First-principles data

Within PBE, TaSi₄C₅ in P3m1, no. 156 is found to have a density of states within about 0.4 eV of the Fermi level of 0.220 states/eV per atom.
Within PBE, Ag in Fm-3m is found to have a density of states within about 0.4 eV of the Fermi level of 0.301 states/eV per atom, a Drude plasma energy (mean over directions) of 8.965 eV and a resistivity times mean free path, ρλ (mean over directions) of 8.700 10⁻¹⁶ Ω m². In the lab, it shows a plasma energy of 8.9 eV (Drude fit to optical data).